DFT results

| Compound | Space group | System | Functional | Mean atomic volume [Å³/atom] | experimental value |
|---|---|---|---|---|---|
| cubic In₃AlN₄ | #221 | - | DFT-r2SCAN | 11.8 | - |
| monoclinic AgNi₂Pt₆Fe₃ | #12 | under biaxial strain of +2.4% in the (010) plane | EAM (force field) | 13.6 | - |
| 2H delafossite silver cobalt oxide | - | - | DFT-r2SCAN | 10.9 | - |
| tetragonal Pb₄ZrGe₅ | #82 | - | DFT-r2SCAN | 31.4 | - |
| orthorhombic AlGaScN₃ | #44 | - | DFT-PBE | 10.0 | - |
| BaSrTe2O6 | Pm | +3% biaxial strain in the (001) plane | DFT (LDA) | 17.2 | - |
| rhombohedral Cd₄MgS₄Se | #160 | - | DFT-PBEsol | 25.1 | - |
| trigonal PbAg₂SbI | #156 | - | DFT (LDA) | 27.7 | - |
| hexagonal AlNi₄Si | #187 | - | DFT-PBE | 11.4 | - |
| monoclinic Ti₂ZrHfO₈ | #3 | - | MACE-MPA-0 (machine-learned potential) | 13.2 | - |
| chalcopyrite copper gallium diselenide | - | - | DFT-PBEsol | 21.7 | volume 21.76 Å³/atom (293 K, diffraction) |
| 2H-SiC | P63mc | - | PET-MAD-S 1.6+D3(BJ) (machine-learned potential) | 10.3 | volume 10.34 Å³/atom (diffraction) |